Simulation summary

DFT-r2SCAN gives Zr2CoNiSb2 (P-4m2, #115) (on the lattice of Zr2CoNiBi2) an electronic density of states near the Fermi level (within about 0.2 eV) of 0.463 states/eV per atom, a Voigt–Reuss–Hill shear modulus of 63.33 GPa, a modulus of elasticity (Hill average) of 158.3 GPa, an elastic tensor component C11 of 185.8 GPa, an elastic tensor component C12 of 77.01 GPa and an elastic tensor component C13 of 53.63 GPa.

DFT-r2SCAN predicts that In6PSb5 (Pmmm, #47) has a formation energy per atom of 0.17 eV atom⁻¹.

PBEsol+D3 predicts that AgPS2 (P4mm, #99) has a formation energy per atom of -0.17 eV atom⁻¹.

r2SCAN+D3(BJ) predicts that SnZr2S3Se3 (R3, #146) has a D_calc of 4.751 g/cc, an average nearest-neighbor distance ⟨d_NN⟩ of 2.587 Å, a unit cell dimension a of 6.484 Å, a c lattice constant of 18.26 Å and a mean distance d_avg of the 6 nearest atoms from the Sn site of 2.649 Å.

DFT-PBEsol gives Sr2AuO2I (R-3m, #166) (on the lattice of Ba2AuO2I) a K_0 of 23 GPa.

DFT-r2SCAN predicts that Y3ScO6 (R3, #146) (+1.6% uniaxial strain along [0001]) has an average volume per atom of 13.9 Å3/atom.

rev-vdW-DF2 predicts that Ti3In (P4/mmm) has an electronic density of states near the Fermi level (within about 0.2 eV) of 1.731 states/eV per atom.

MACE-MPA-0 (machine-learned potential) gives ordered Zr1.5Ti1.5Ir (R32, #155) a formation energy per atom of -0.42 eV atom⁻¹.

TPSS predicts that HfTa3V4 (P4/mmm, #123) (on the lattice of HfTa3Mo4) has an electronic density of states near the Fermi level (within about 0.2 eV) of 1.880 states/eV per atom.

DFT-HSE06 gives ScInS2 (P63/mmc, #194) (+1% biaxial strain in the (10-10) plane) a calculated bandgap energy of 1.00 eV.

Experiment gives Sb2O3 (Fd-3m) a volume of 17.34 Å³/atom (diffraction). DFT-r2SCAN gives Sb2O3 (P-421c) an average volume per atom of 17.3 Å3/atom.

BEEF-vdW predicts that Hf4NiAs (P4/mcc, #124) has an electronic density of states near the Fermi level (within about 0.4 eV) of 0.875 states/eV per atom.

DFT-r2SCAN predicts that LiAgHgSiS4 (Pc, #7) has an effective mass of electrons of 0.29 m₀.

PET-OMAD-S (machine-learned potential) predicts that In8GaSi (P1, #1) has an average volume per atom of 24.2 Å3/atom.

PET-MAD-S 1.6 (machine-learned potential) gives RhGa (P213) (+2% biaxial strain in the (001) plane, other dimensions held) an energy difference ΔE with respect to the unstrained lattice of 11.86 meV/atom and an average in-plane stress (σ_xx + σ_yy)/2 (tensile > 0) of 6.429 GPa.

PBEsol+DMFT gives Mn2Fe5Zn (I4/mmm) a largest persistent d-electron local moment in the paramagnet of 1.743 μB and a largest unscreened (instantaneous) d-shell local moment of 2.271 μB.

In the lab, KrF2 (I4/mmm) shows a = 4.179, c = 6.489 Å (single crystal, 148 K, single-crystal X-ray diffraction). In the lab, KrF2 (solid) shows a density of 3.24 g/cm³ (tetragonal, calculated from lattice constants, X-ray). HSE06+D3 predicts that α-krypton difluoride (I4/mmm, #139) has a unit cell dimension a of 4.269 Å, a c lattice constant of 6.582 Å, a D_calc of 3.373 g/cc, an average nearest-neighbor distance ⟨d_NN⟩ of 1.878 Å, a minimum distance from Kr to its nearest neighbors of 1.878 Å and a largest Kr–ligand distance in the first coordination shell of 1.878 Å.

rVV10 predicts that C11H8BrN3O (P-1) (at 3 GPa) (remark: doubtful) has an effective mass of electrons of 2.43 m₀.

HSE06+D3 gives C10H10O2S2 (C2/c) (-1.5% biaxial strain in the (010) plane) an effective mass of electrons of 2.61 m₀.

DFT-HSE06 predicts that Sr2TiRuO6 (P4/mmm) (P4/mmm order with 33% unlike pairs) has a calculated bandgap energy of 0.00 eV.

DFT-r2SCAN predicts that SrTa2As2O11 (Cm, #8) (on the lattice of SrTa2V2O11) has a calculated bandgap energy of 3.06 eV.

revPBE0 predicts that In5Ga3As8 (Pmm2) (Pmm2 order with 54% unlike pairs) (remark: doubtful: it includes the strain energy of another functional's geometry) has a relative energy taking the Pmm2 atomic ordering with 38% unlike-species pairs as zero of 0.137 meV/atom.

evGW0@r2SCAN predicts that WTeO6 (P3, #143) has a calculated bandgap energy of 3.79 eV.

HSE06+D3(BJ) predicts that InAs7O12 (P1, #1) has a calculated minimum direct energy gap of 3.469 eV.

DFT-HSE06 predicts that InSnO3 (P-31m, #162) (-0.8% biaxial strain in the (0001) plane) has a calculated minimum direct energy gap of 2.537 eV and an optical transition energy (median) of 7.824 eV.

SevenNet-l3i5 (machine-learned potential) predicts that La2Mn3ZnGe4 (P-4m2, #115) has an average volume per atom of 18.9 Å3/atom.

BLYP+D3(BJ) predicts that a 2D sheet of SnGeBi4Se8 (remark: doubtful) has an electron affinity (EA) of 5.39 eV.

evGW0@r2SCAN gives Ga5H9 (I4mm, #107) (at 1 GPa) a calculated minimum direct energy gap of 4.476 eV and an optical transition energy (median) of 7.471 eV.

mBJ gives MgHgZnS3 (P3m1) a calculated bandgap energy of 2.01 eV.

MS-B86bl predicts that Sn4Si7C (Pm, #6) (+2% biaxial strain in the (010) plane) has an electronic density of states near the Fermi level (within about 0.4 eV) of 0.129 states/eV per atom.

DFT-HSE06 predicts that Ru3GaGe2 (P6/mmm, #191) (P6/mmm order with 30% unlike pairs) has a calculated bandgap energy of 0.00 eV.

PBEsol+SOC predicts that ZnNiO2 (Pmmm, #47) has a maximum spin magnetic moment on a single atom of 1.281 μB and a largest absolute orbital contribution to an atom's magnetic moment of 0.129 μB.